First-principles data

Formula & Space group & Case & measured & Functional & Remark & Result \\
\hline
spinel LiTi2O4 & Fd-3m & - & - & SCAN & - & enthalpy of formation -3.1 eV atom⁻¹ \\
calcium tungstate & I4_1/a & - & static permittivity 10 (ceramic, microwave frequency) & r2SCAN+D3 & - & static εr 10 \\
sodium iodide & Fm-3m & - & volume 33.90 Å³/atom (diffraction) & PBEsol, at 300 K with vibrations, on the crystal relaxed again in that & - & cell volume per atom 34 A^3/atom \\
cesium bismuth telluride & C2/m & on the r2SCAN+rVV10 structure & band gap 0.1 eV (powder, 295 K, infrared diffuse reflectance) & G0W0 and the Wannier-Mott model, for the lowest exciton, which may be dark or indirect & with the binding by the Wannier–Mott model & calculated optical gap E_opt 0.75 eV \\
antifluorite sodium sulfide & Fm-3m & - & - & B3LYP & - & calculated energy gap 3.9 eV \\
terbium phosphate & I4_1/amd & - & highest zone-centre phonon 1049 cm⁻¹ (zircon, single crystal, 298 K, highest Raman-active mode, B1g internal; 11 of 12 expected Raman modes observed, polarized Raman) & vdW-DF-cx & without LO-TO splitting & highest optical phonon frequency at Γ 1031 1/cm \\
C15 HfCo2 & Fd-3m & - & volume 13.68 Å³/atom (diffraction) & r2SCAN-L & - & cell volume per atom 14 A^3/atom \\
sodium hydride & Fm-3m & - & volume 14.53 Å³/atom (diffraction) & LAK & - & cell volume per atom 13 A^3/atom \\